langbeinite-type Rb2Mg2W3O12: calculated and measured properties

Volume: experiment: 16.42 Å³/atom (296 K, diffraction) | calculated: DFT (r2SCAN) 16.71 Å³/atom